mercury tin lead phosphide (Hg2SnPbP4) (#82) was studied in DFT (PBEsol) (remark: without LO-TO splitting), where its maximum zone-center phonon frequency (no LO-TO splitting) equals 323 cm^-1.
Within r2SCAN meta-GGA, B2Ga2Al3Sb7 (#160) (remark: without LO-TO splitting) is found to have a maximum zone-center phonon frequency (no LO-TO splitting) of 534 cm^-1.
Within HSE06 hybrid DFT, AgInSn2 (P4/mmm) (+6.75% shear strain between [100] and [001]) (remark: without LO-TO splitting) is found to have a maximum zone-center phonon frequency (no LO-TO splitting) of 109 cm^-1.
Li2SrCaSb2 (P-3m1) was studied in PET-MAD-S 1.6 (machine-learned potential) (remark: without LO-TO splitting), where its maximum zone-center phonon frequency (no LO-TO splitting) equals 375 cm^-1.
SnGeO2 (P4mm) (-3% biaxial strain in the (001) plane) was studied in DFT-LDA (remark: without LO-TO splitting), where its maximum zone-center phonon frequency (no LO-TO splitting) equals 544 cm^-1.
Experiment gives unstrained BaWO4 (scheelite, I41/a) a highest zone-centre phonon of 926 cm⁻¹ (single crystal, 300 K, Raman scattering). scheelite-type barium tungstate (#88) (-1% biaxial strain in the (001) plane) was studied in r2SCAN meta-GGA (remark: without LO-TO splitting), where its maximum zone-center phonon frequency (no LO-TO splitting) equals 941 cm^-1.
Within PET-MAD-S 1.6+D3(BJ) (machine-learned potential), K3HCl2 (#164) (remark: without LO-TO splitting) is found to have a maximum zone-center phonon frequency (no LO-TO splitting) of 631 cm^-1.
Within DFT (PBEsol), ZnAu2GeTe4 (#121) (remark: without LO-TO splitting) is found to have a maximum zone-center phonon frequency (no LO-TO splitting) of 204 cm^-1.
Fr4Na4Te3Se (I4mm) (+2% uniaxial strain along [110]) was studied in HISS (remark: without LO-TO splitting), where its maximum zone-center phonon frequency (no LO-TO splitting) equals 184 cm^-1.
Within MACE-MPA-0 (machine-learned potential), TiRu3RhAl3 intermetallic (#38) (remark: without LO-TO splitting) is found to have a maximum zone-center phonon frequency (no LO-TO splitting) of 325 cm^-1.
gamma-magnesium hydride (started as Pbcn) was studied in PET-OMAD-S (machine-learned potential) (remark: without LO-TO splitting), where its maximum zone-center phonon frequency (no LO-TO splitting) equals 1455 cm^-1.
Li2CsSeCl (#107) was studied in vdW-DF2 (remark: without LO-TO splitting), where its maximum zone-center phonon frequency (no LO-TO splitting) equals 413 cm^-1.
In the lab, Nb2O5 (C2/m) shows a highest zone-centre phonon of 995 cm⁻¹ (N, 298 K). R-Nb2O5 (C2/m) was studied in HISS (remark: without LO-TO splitting), where its maximum zone-center phonon frequency (no LO-TO splitting) equals 861 cm^-1.
ordered Ga0.125Al0.875P (#156) was studied in DFT (PBEsol) (remark: without LO-TO splitting), where its maximum zone-center phonon frequency (no LO-TO splitting) equals 478 cm^-1.
Ni5Au intermetallic (#123) was studied in HSE06 hybrid DFT (remark: doubtful: the run may have ended in a false, metastable or unconverged electronic or spin state; without LO-TO splitting), where its maximum zone-center phonon frequency (no LO-TO splitting) equals 422 cm^-1.
ordered In0.4Ga0.2Al0.4N (#119) was studied in r2SCAN meta-GGA (remark: without LO-TO splitting), where its maximum zone-center phonon frequency (no LO-TO splitting) equals 737 cm^-1.
magnesium beryllium selenide (Mg2BeSe3) (#9) (on the lattice of Mg2BeS3) was studied in HSE06 hybrid DFT (remark: without LO-TO splitting), where its maximum zone-center phonon frequency (no LO-TO splitting) equals 594 cm^-1.
Within PET-OMAD-S (machine-learned potential), Sr3Se2Te (#164) (remark: without LO-TO splitting) is found to have a maximum zone-center phonon frequency (no LO-TO splitting) of 175 cm^-1.
Sc2Co3Ir (R-3m) was studied in HSE06 hybrid DFT (remark: without LO-TO splitting), where its maximum zone-center phonon frequency (no LO-TO splitting) equals 300 cm^-1.
chromium tetraboride (#71) (+1.6% biaxial strain in the (001) plane, other dimensions held) was studied in r2SCAN meta-GGA (remark: without LO-TO splitting), where its maximum zone-center phonon frequency (no LO-TO splitting) equals 938 cm^-1.
Ti3Mo3PtAl intermetallic (#146) was studied in PET-MAD-S 1.6 (machine-learned potential) (remark: without LO-TO splitting), where its maximum zone-center phonon frequency (no LO-TO splitting) equals 329 cm^-1.
Within r2SCAN meta-GGA, LaAgSi (I41md) (-1.2% biaxial strain in the (001) plane) (remark: without LO-TO splitting) is found to have a maximum zone-center phonon frequency (no LO-TO splitting) of 295 cm^-1.
Within r2SCAN meta-GGA, CsRbLi2Se2 (P4mm) (remark: without LO-TO splitting) is found to have a maximum zone-center phonon frequency (no LO-TO splitting) of 353 cm^-1.
As measured, unstrained CsBrF6 (R-3) has a highest zone-centre phonon of 562 cm⁻¹ (powder, Raman). Within HSE06 hybrid DFT, cesium hexafluorobromate (#166) (+0.75% biaxial strain in the (11-20) plane) (remark: without LO-TO splitting) is found to have a maximum zone-center phonon frequency (no LO-TO splitting) of 592 cm^-1.
Within HISS, Y3GaO (Pm-3m) (remark: without LO-TO splitting) is found to have a maximum zone-center phonon frequency (no LO-TO splitting) of 437 cm^-1.
Within HSE06 hybrid DFT, ordered In0.5Al0.25Ga0.25S (#121) (remark: without LO-TO splitting) is found to have a maximum zone-center phonon frequency (no LO-TO splitting) of 459 cm^-1.
Within BEEF-vdW, manganese diselenide (#194) (on the lattice of VSe2) (remark: without LO-TO splitting) is found to have a maximum zone-center phonon frequency (no LO-TO splitting) of 274 cm^-1.
Sn2HfS5Se (#8) (-4.5% uniaxial strain along [001], other dimensions held) was studied in rVV10 (remark: without LO-TO splitting), where its maximum zone-center phonon frequency (no LO-TO splitting) equals 321 cm^-1.
Within DFT (PBEsol), aluminum carbide (Al2C) (#194) (remark: without LO-TO splitting) is found to have a maximum zone-center phonon frequency (no LO-TO splitting) of 655 cm^-1.
Within r2SCAN meta-GGA, TaPd intermetallic (#129) (-0.8% uniaxial strain along [100]) (remark: without LO-TO splitting) is found to have a maximum zone-center phonon frequency (no LO-TO splitting) of 197 cm^-1.
Within r2SCAN meta-GGA, NaLi3Be2S4 (Cm) (remark: without LO-TO splitting) is found to have a maximum zone-center phonon frequency (no LO-TO splitting) of 597 cm^-1.
Pt3Al intermetallic (#225) (on the lattice of Cu3Al) was studied in optPBE-vdW (remark: without LO-TO splitting), where its maximum zone-center phonon frequency (no LO-TO splitting) equals 326 cm^-1.